Simulation summary

RbMgH2F (P4/mmm) (+1.5% uniaxial strain along [110]) was studied in LDA, where its calculated direct band gap equals 1.894 eV.

In3AlP3Sb (Pmm2) (+3% biaxial strain in the (100) plane) was studied in revTPSS, where its volume per atom equals 27.7 Å³/atom.

Within r²SCAN, Ga2NP (Pmc21) is found to have a ρ of 4.964 g/cm3, a nearest-neighbor distance averaged over all atoms of 2.074 angstrom, an a-axis lattice constant of 3.515 angstrom, a b-axis lattice constant of 6.091 angstrom, a c of 5.763 angstrom and an average Ga-site bond length (2 nearest neighbors) of 2.010 angstrom.

ScZrRuZn (F-43m) was studied in GGA-PBEsol, where its density of states within about 0.2 eV of the Fermi energy equals 0.722 states/eV per atom, its G_VRH equals 40.70 GPa, its E_Hill equals 111.1 GPa, its elastic stiffness coefficient c11 equals 177.4 GPa, its elastic stiffness coefficient c12 equals 116.8 GPa and its elastic stiffness coefficient c44 equals 49.57 GPa.

In2BC2 (I4/mmm) was studied in optB88-vdW, where its density of states within about 0.2 eV of the Fermi energy equals 0.192 states/eV per atom.

Within HSE06, NiSnF6 (R-3) (10 GPa) is found to have a lowest optical phonon frequency at Γ (imaginary shown as negative) of 157.4 1/cm.

Within evGW0@PBEsol, SrHOI (P63mc) (1.5 GPa) is found to have a calculated direct band gap of 5.880 eV.

Cd2Mg2S3Se (Pmm2) was studied in HSE06, where its formation energy per atom equals -1.15 eV/atom.

K5H4Br (Immm) was studied in PET-MAD-S 1.6+D3(BJ) (machine-learned potential), where its bulk modulus K equals 15 GPa.

Within EAM (force field), CuAl2-type Ta2Ni (I4/mcm) (+3% biaxial strain in the (001) plane) (remark: without LO-TO splitting) is found to have a highest Γ-point phonon frequency of 326 1/cm.

NiAs-type aluminium arsenide (P63/mmc) (uniaxial strain ∥ [0001]: +1%) was studied in r²SCAN, where its volume per atom equals 18.1 Å³/atom. Experiment gives unstrained AlAs (F-43m) a volume of 22.67 Å³/atom (diffraction).

TaMo8 (I4/mmm) (strained +1.5% in shear between [001] and [100]) was studied in GGA-PBEsol, where its lowest optical phonon frequency at Γ (imaginary shown as negative) equals 127.3 1/cm.

HfTaNbC3 (P3m1) (+2.4% biaxial strain in (11-20), no Poisson relaxation) was studied in r²SCAN, where its nearest-neighbor distance averaged over all atoms equals 2.274 angstrom, its shortest C–neighbor distance in the first coordination shell equals 2.244 angstrom and its d_max from C to its first coordination shell equals 2.364 angstrom.

V5Ru (Cmmm) was studied in r²SCAN, where its room-temperature resistivity equals 15.6 μΩ-cm.

ordered Zr0.5Ti0.5Si (P21/m) was studied in LDA, where its calculated E_gap equals 0.00 eV.

ZrVW (Imma) was studied in GGA-PBEsol, where its EPC constant λ equals 0.432 and its electron mean free path (EMFP) at room temperature equals 3.930 nm.

Within r2SCANh, Mg2Pb2SnS5 (R3m) (2 GPa) is found to have a volume per atom of 21.9 Å³/atom.

Within LDA, ScInPbCl6 (P312) (remark: doubtful: it relaxed to a cell whose proportions differ from the given one's by over 8%) is found to have a formation energy per atom of -1.67 eV/atom.

Within r²SCAN, Ge5Sb3 (Pm-3m) is found to have a calculated E_gap of 0.00 eV.

Within r2SCAN+D4, CaGa3Al (I4mm) (at 8 GPa) is found to have a density of states within about 0.2 eV of the Fermi energy of 0.167 states/eV per atom.

Sc2RuAl (Fm-3m) (constrained to the Sc2RuCo lattice) was studied in GGA-PBEsol, where its room-temperature resistivity equals 17.3 μΩ-cm.

Within MACE-MPA-0 (machine-learned potential), KGeSb (P63mc) is found to have a volume per atom of 32.1 Å³/atom.

Within r2SCAN+rVV10, TlCu3O2 (P2) is found to have a calculated direct band gap of 0.149 eV.

In2Ga2S3Te (P3m1) was studied in MACE-MPA-0+D3(BJ) (machine-learned potential), where its volume per atom equals 26.7 Å³/atom.